DFT results

Q: What does HSE give for trigonal HfZr5C3N3 (P3m1) (in the HfNb5C3N3 lattice)?
A: The theoretical energy gap is 0.00 eV.

Task: estimate the HLE17 result for rhombohedral BeCd3Te3Se (R3m).
Answer: theoretical energy gap 1.67 eV

Task: estimate the GGA-PBEsol result for CuAl2-type FeGe2 (uniaxial strain ε = -0.8% along [001]).
Answer: theoretical energy gap 0.00 eV
Measurements on unstrained FeGe2 (I4/mcm) find a band gap of 0 eV (metallic, no gap).

Task: estimate the DFT-LDA result for orthorhombic ordered Ga0.2Al0.8N (Imm2).
Answer: theoretical energy gap 3.14 eV

Task: estimate the DFT-LDA result for tetragonal Sc2HfCu (P4/mmm).
Answer: theoretical energy gap 0.00 eV

Q: What does HSE give for Cd5STe4 (I-4)?
A: The theoretical energy gap is 1.52 eV.

Q: What does HSE give for ScTa5 (Cmmm) (on the lattice of ScMo5)?
A: The theoretical energy gap is 0.00 eV.

Task: estimate the HSE result for monoclinic Y2C3N6 (C2/m).
Answer: theoretical energy gap 3.61 eV

Q: What does r²SCAN give for CdZn3Se3Te (R3m)?
A: The theoretical energy gap is 1.02 eV.

Task: estimate the r2SCAN+rVV10 result for AuCoP (P4/nmm) (on the lattice of RhCoP).
Answer: theoretical energy gap 0.00 eV

Task: estimate the HSE result for rhombohedral Zn3Al2O6 (R3m).
Answer: theoretical energy gap 3.49 eV

Task: estimate the WC result for Na2LaBiS4 (P2/m).
Answer: theoretical energy gap 1.82 eV

Task: estimate the PBE0 result for trigonal Sn2Sb2STe4 (P-3m1).
Answer: theoretical energy gap 0.98 eV

Q: What does HSE give for Hg3Se2Te (P3m1) (on the lattice of Cd3Se2Te)?
A: The theoretical energy gap is 0.00 eV.

Task: estimate the N12-SX result for trigonal Y2Pt3CuAl2 (P3m1).
Answer: theoretical energy gap 0.00 eV

Task: estimate the HSE result for Au2HgSiS3Te (Cm).
Answer: theoretical energy gap 1.05 eV

Task: estimate the DFT-LDA result for tetragonal CaIr2SiGe (I4mm) (biaxially strained by +2% in the (100) plane, cell otherwise fixed).
Answer: theoretical energy gap 0.00 eV

Q: What does HSE give for tetragonal IrCoGe4 (P4/mmm)?
A: The theoretical energy gap is 0.00 eV.

Q: What does HSE give for orthorhombic BaAgSnSb (Cmcm)?
A: The theoretical energy gap is 0.00 eV.

Task: estimate the r²SCAN result for VMoAs2 (P-3m1).
Answer: theoretical energy gap 0.00 eV

Task: estimate the HSE result for stannite-type Cu2ZnGeS4.
Answer: theoretical energy gap 1.77 eV
When Cu2ZnGeS4 (I-42m) is measured, the band gap is 2.25 eV (stannite, 300 K, direct).

Q: What does rVV10 give for orthorhombic ScTi3N4 (Cmmm)?
A: The theoretical energy gap is 0.00 eV.

Task: estimate the HSE12s result for Mn3CuN (P-4m2).
Answer: theoretical energy gap 0.00 eV

Task: estimate the r²SCAN result for hexagonal SrO (P63/mmc) (remark: doubtful: two programs disagree under PBEsol).
Answer: theoretical energy gap 3.49 eV
Measurements on SrO (Fm-3m) find a band gap of 6.0 eV.

Q: What does DD-r2SCANH give for YInGaAlP4 (Pm)?
A: The theoretical energy gap is 1.94 eV.

Task: estimate the HSE03 result for cubic RuCuGaAl (F-43m) (in the RuPdGaAl lattice).
Answer: theoretical energy gap 0.00 eV

Task: estimate the HSE result for In4N3As (P3m1) (-3.6% uniaxial strain along [0001]).
Answer: theoretical energy gap 0.00 eV

Q: What does WC give for orthorhombic ScGaAl2N4 (Cmmm) ((100) biaxial strain, ε = +2%)?
A: The theoretical energy gap is 2.08 eV.

Task: estimate the HSEsol result for cubic Ge5Sb3 (Pm-3m).
Answer: theoretical energy gap 0.00 eV

Q: What does r2SCAN-L give for monoclinic Ta2Se3 (P21/m) ((010) biaxial strain, ε = -3%)?
A: The theoretical energy gap is 0.00 eV.

Task: estimate the rev-vdW-DF2 result for 2H-WS2 (P63/mmc) (-4.5% uniaxial strain along [1-100]).
Answer: theoretical energy gap 1.01 eV
In experiments on unstrained WS2 (P63/mmc), the band gap is 1.35 eV (indirect, bulk).

Q: What does HISS give for Ga7NAs6 (R3)?
A: The theoretical energy gap is 1.52 eV.